Q: What does r2SCAN meta-GGA give for MgZr2Nb [C2/m, no. 12]?
A: The unscreened intraband plasma energy is 4.33 eV, the lowest of the three principal unscreened plasma energies is 3.69 eV, the first (lowest) plasmon energy is 16.76 eV, the plasmonic quality factor −ε1/ε2 at 633 nm is 0.28, the solar absorptance of an opaque sample is 35 % and the T_lum (film thickness 10 nm) is 20 %.

Task: estimate the r2SCAN meta-GGA result for LaAu4Ga2Al [R-3m].
Answer: unscreened intraband plasma energy 5.02 eV, lowest of the three principal unscreened plasma energies 3.61 eV, first (lowest) plasmon energy 12.03 eV, plasmonic quality factor −ε1/ε2 at 633 nm 0.45, solar absorptance of an opaque sample 32 % and T_lum (film thickness 10 nm) 22 %

Task: estimate the r2SCAN meta-GGA result for Mo [Im-3m, no. 229].
Answer: unscreened intraband plasma energy 8.67 eV, first (lowest) plasmon energy 11.18 eV, solar absorptance of an opaque sample 34 %, T_lum (film thickness 10 nm) 13 % and average interband ε₂ between 800 and 2500 nm 18
Measurements on it find a plasma energy of 7.2 eV (295 K, Drude fit).

Task: estimate the r2SCAN meta-GGA result for Sr3Au2Ge2 [C2/m, no. 12].
Answer: unscreened intraband plasma energy 2.83 eV, lowest of the three principal unscreened plasma energies 1.64 eV, first (lowest) plasmon energy 11.24 eV, solar absorptance of an opaque sample 54 %, T_lum (film thickness 10 nm) 32 % and hyperbolic window width 0.00 eV

Task: estimate the r2SCAN meta-GGA result for Ca4Pd3 [C2/m].
Answer: unscreened intraband plasma energy 3.94 eV, lowest of the three principal unscreened plasma energies 3.35 eV, first (lowest) plasmon energy 9.12 eV, plasmonic quality factor −ε1/ε2 at 633 nm 0.88, solar absorptance of an opaque sample 40 % and T_lum (film thickness 10 nm) 54 %

Task: estimate the r2SCAN meta-GGA result for Ruddlesden–Popper Sr4Ru3O10 [Cmce, no. 64].
Answer: unscreened intraband plasma energy 2.16 eV, lowest of the three principal unscreened plasma energies 0.30 eV, first (lowest) plasmon energy 1.28 eV, transparency bandwidth above the plasmon resonance 0.22 eV, solar absorptance of an opaque sample 68 % and T_lum (film thickness 10 nm) 80 %

Q: What does r2SCAN meta-GGA give for Nb2PdAu [P4/mmm, no. 123]?
A: The unscreened intraband plasma energy is 6.33 eV, the lowest of the three principal unscreened plasma energies is 5.60 eV, the first (lowest) plasmon energy is 13.03 eV, the plasmonic quality factor −ε1/ε2 at 633 nm is 0.72, the solar absorptance of an opaque sample is 33 % and the T_lum (film thickness 10 nm) is 27 %.

Q: What does r2SCAN meta-GGA give for Hf2Ni2Pd [P4/mbm, no. 127]?
A: The unscreened intraband plasma energy is 3.75 eV, the lowest of the three principal unscreened plasma energies is 3.34 eV, the first (lowest) plasmon energy is 10.76 eV, the plasmonic quality factor −ε1/ε2 at 633 nm is 0.10, the solar absorptance of an opaque sample is 42 % and the T_lum (film thickness 10 nm) is 28 %.

Task: estimate the r2SCAN meta-GGA result for BaSrAg3 [Cmcm, no. 63].
Answer: unscreened intraband plasma energy 3.71 eV, lowest of the three principal unscreened plasma energies 3.21 eV, first (lowest) plasmon energy 4.25 eV, transparency bandwidth above the plasmon resonance 0.00 eV, plasmonic quality factor −ε1/ε2 at 633 nm 0.68 and solar absorptance of an opaque sample 38 %

Task: estimate the r2SCAN meta-GGA result for TaRhAuZn [P4mm, no. 99].
Answer: unscreened intraband plasma energy 5.31 eV, lowest of the three principal unscreened plasma energies 4.61 eV, first (lowest) plasmon energy 13.35 eV, plasmonic quality factor −ε1/ε2 at 633 nm 0.33, solar absorptance of an opaque sample 37 % and T_lum (film thickness 10 nm) 25 %

Q: What does r2SCAN meta-GGA give for Ca2Pd3GaGe4 [P-4m2]?
A: The unscreened intraband plasma energy is 5.03 eV, the lowest of the three principal unscreened plasma energies is 3.81 eV, the first (lowest) plasmon energy is 13.87 eV, the plasmonic quality factor −ε1/ε2 at 633 nm is 0.53, the solar absorptance of an opaque sample is 38 % and the T_lum (film thickness 10 nm) is 39 %.

Q: What does r2SCAN meta-GGA give for EuMgPd [Pnma, no. 62]?
A: The unscreened intraband plasma energy is 3.52 eV, the lowest of the three principal unscreened plasma energies is 3.00 eV, the first (lowest) plasmon energy is 9.91 eV, the plasmonic quality factor −ε1/ε2 at 633 nm is 0.51, the solar absorptance of an opaque sample is 38 % and the T_lum (film thickness 10 nm) is 35 %.

Task: estimate the r2SCAN meta-GGA result for Ag5Ga4 [I4/mmm].
Answer: unscreened intraband plasma energy 7.66 eV, lowest of the three principal unscreened plasma energies 7.20 eV, first (lowest) plasmon energy 11.28 eV, plasmonic quality factor −ε1/ε2 at 633 nm 1.5, solar absorptance of an opaque sample 15 % and T_lum (film thickness 10 nm) 17 %

Q: What does r2SCAN meta-GGA give for HfRhIrAl [I-4m2, no. 119]?
A: The unscreened intraband plasma energy is 4.97 eV, the lowest of the three principal unscreened plasma energies is 1.28 eV, the first (lowest) plasmon energy is 18.43 eV, the solar absorptance of an opaque sample is 44 %, the T_lum (film thickness 10 nm) is 24 % and the hyperbolic window width is 1.34 eV.

Q: What does r2SCAN meta-GGA give for PdZn3 [Pmmn, no. 59]?
A: The unscreened intraband plasma energy is 7.56 eV, the lowest of the three principal unscreened plasma energies is 6.58 eV, the first (lowest) plasmon energy is 12.16 eV, the plasmonic quality factor −ε1/ε2 at 633 nm is 1.2, the solar absorptance of an opaque sample is 27 % and the T_lum (film thickness 10 nm) is 38 %.

Task: estimate the r2SCAN meta-GGA result for AuTa2S4 [Imm2, no. 44].
Answer: unscreened intraband plasma energy 2.50 eV, lowest of the three principal unscreened plasma energies 2.02 eV, first (lowest) plasmon energy 0.86 eV, onset of interband transitions 1.62 eV, transparency bandwidth above the plasmon resonance 0.76 eV and solar absorptance of an opaque sample 71 %

Q: What does r2SCAN meta-GGA give for ScPd8Bi2 [Immm]?
A: The unscreened intraband plasma energy is 4.10 eV, the lowest of the three principal unscreened plasma energies is 3.22 eV, the plasmonic quality factor −ε1/ε2 at 633 nm is 0.19, the solar absorptance of an opaque sample is 39 %, the T_lum (film thickness 10 nm) is 23 % and the hyperbolic window width is 0.00 eV.

Task: estimate the r2SCAN meta-GGA result for HfV2H4 [I41/a, no. 88].
Answer: unscreened intraband plasma energy 3.18 eV, lowest of the three principal unscreened plasma energies 2.86 eV, first (lowest) plasmon energy 21.81 eV, solar absorptance of an opaque sample 40 %, T_lum (film thickness 10 nm) 18 % and hyperbolic window width 0.00 eV

Task: estimate the r2SCAN+rVV10 result for Cu2ScTe3 [P21/m, no. 11].
Answer: unscreened intraband plasma energy 2.49 eV, lowest of the three principal unscreened plasma energies 1.38 eV, first (lowest) plasmon energy 16.04 eV, solar absorptance of an opaque sample 67 %, T_lum (film thickness 10 nm) 53 % and hyperbolic window width 0.03 eV

Task: estimate the r2SCAN meta-GGA result for Ca2Ir4PtB4 [Fmmm, no. 69].
Answer: unscreened intraband plasma energy 2.17 eV, lowest of the three principal unscreened plasma energies 1.60 eV, first (lowest) plasmon energy 16.37 eV, solar absorptance of an opaque sample 49 %, T_lum (film thickness 10 nm) 24 % and hyperbolic window width 0.02 eV

Q: What does r2SCAN meta-GGA give for Ta5W [Cmmm, no. 65]?
A: The unscreened intraband plasma energy is 7.11 eV, the lowest of the three principal unscreened plasma energies is 6.45 eV, the first (lowest) plasmon energy is 22.74 eV, the plasmonic quality factor −ε1/ε2 at 633 nm is 0.11, the solar absorptance of an opaque sample is 34 % and the T_lum (film thickness 10 nm) is 33 %.

Q: What does r2SCAN meta-GGA give for Nb4CP2 [P-62m, no. 189]?
A: The unscreened intraband plasma energy is 2.90 eV, the lowest of the three principal unscreened plasma energies is 2.52 eV, the first (lowest) plasmon energy is 21.52 eV, the solar absorptance of an opaque sample is 42 %, the T_lum (film thickness 10 nm) is 19 % and the hyperbolic window width is 0.00 eV.

Task: estimate the r2SCAN meta-GGA result for BaSrGaAl [Amm2, no. 38].
Answer: unscreened intraband plasma energy 2.53 eV, lowest of the three principal unscreened plasma energies 1.68 eV, first (lowest) plasmon energy 9.61 eV, solar absorptance of an opaque sample 54 %, T_lum (film thickness 10 nm) 40 % and hyperbolic window width 0.00 eV

Task: estimate the r2SCAN meta-GGA result for MnCoB [Fmmm, no. 69].
Answer: unscreened intraband plasma energy 3.12 eV, lowest of the three principal unscreened plasma energies 2.54 eV, first (lowest) plasmon energy 23.44 eV, solar absorptance of an opaque sample 44 %, T_lum (film thickness 10 nm) 21 % and hyperbolic window width 0.00 eV